Q: What does LAK give for NaKNiF₄ (sodium potassium nickel fluoride) in I4mm, #107?
A: The net moment is 0.29 μB per atom.

Task: estimate the DFT-HSE06 result for nickel monoxide (NiO) in F4̄3m, #216.
Answer: net moment 1.00 μB per atom

Q: What does DFT-PBE give for LaFe3B in Imma?
A: The net moment is 1.00 μB per atom.

Task: estimate the DFT-PBE result for Mn₂MgF₆ (manganese magnesium fluoride) in P3̄m1, #164 (remark: not the ground state).
Answer: net moment 1.11 μB per atom

Task: estimate the DFT-PBEsol result for Gd2Au2GaAs in P-6m2.
Answer: net moment 2.37 μB per atom

Q: What does DFT (LDA) give for BaVBi₂ intermetallic in I4/mmm, #139?
A: The net moment is 0.00 μB per atom.

Q: What does DFT-PBE give for NaCuVO₄ (sodium copper vanadium oxide) in Cmcm, #63?
A: The net moment is 0.00 μB per atom.

Task: estimate the DFT (LDA) result for NiMn intermetallic in P4/mmm, #123 (in the NiPt lattice).
Answer: net moment 1.94 μB per atom

Task: estimate the DFT-r2SCAN result for Pb₂CeWS₆ (lead cerium tungsten sulfide) in P4/mmm, #123 (remark: doubtful).
Answer: net moment 0.03 μB per atom

Task: estimate the DFT-PBEsol result for KScCo₂O₆ (potassium scandium cobalt oxide) in P4/mmm, #123.
Answer: net moment 0.27 μB per atom

Q: What does WC give for IrFeCoSi (iridium iron cobalt silicide) in F4̄3m, #216?
A: The net moment is 1.14 μB per atom.

Q: What does DFT-HSE06 give for MgMnSe₂ (magnesium manganese selenide) in P4̄m2, #115?
A: The net moment is 0.00 μB per atom.

Task: estimate the PBE+U result for Ag₄Cr₃NiO₈ (silver chromium nickel oxide) in P2/m, #10.
Answer: net moment 0.62 μB per atom

Task: estimate the DFT-PBE result for VNbSe₄ (vanadium niobium selenide) in P6̄m2, #187.
Answer: net moment 0.16 μB per atom

Task: estimate the DFT-PBEsol result for MnFePtCo intermetallic in Pmmm, #47 ((100)-plane biaxial strain: -0.5%).
Answer: net moment 0.00 μB per atom

Measurements on Co (Fm-3m) find a saturation moment per atom of 1.7 μB (close-packed cubic).
Q: What does DFT-r2SCAN give for Co in Fm-3m?
A: The net moment is 1.84 μB per atom.

Experiment gives Fe (bcc, Im-3m) a saturation moment per atom of 2.2 μB.
Task: estimate the DFT-r2SCAN result for Fe in I-43m.
Answer: net moment 2.71 μB per atom

Task: estimate the DFT-PBE result for MgCuZnO₃ (magnesium copper zinc oxide) in P3m1, #156.
Answer: net moment 0.08 μB per atom

Task: estimate the DFT (LDA) result for CoPt₂Ni intermetallic in P3m1, #156.
Answer: net moment 0.79 μB per atom

Task: estimate the DFT (LDA) result for CdMnSeTe in R3m, #160 (uniaxial ε_[0001] = +2%, ε_⊥ = 0) (remark: not the ground state).
Answer: net moment 1.25 μB per atom

Q: What does DFT (LDA) give for LiMn₂S₄ (lithium manganese sulfide) in Fd3̄m, #227?
A: The net moment is 0.71 μB per atom.

Task: estimate the DFT-PBEsol result for Co3Mn2S2 in R-3m (-3% biaxial strain in the (0001) plane).
Answer: net moment 1.02 μB per atom

Q: What does DFT-r2SCAN give for ZrNbTi₂O₈ (zirconium niobium titanium oxide) in C222, #21 ((010)-plane biaxial strain: +2.4%)?
A: The net moment is 0.08 μB per atom.

Q: What does LAK give for W₂VN₃ (tungsten vanadium nitride) in P6̄, #174 (remark: doubtful)?
A: The net moment is 0.23 μB per atom.